CuC3H6S3I (P-1): calculated and measured properties

### Volume
| source | value | notes |
|---|---|---|
| r2SCAN+rVV10 | 14.62 Å³/atom | calculated |
| expt. | 15.49 Å³/atom | 293 K, diffraction |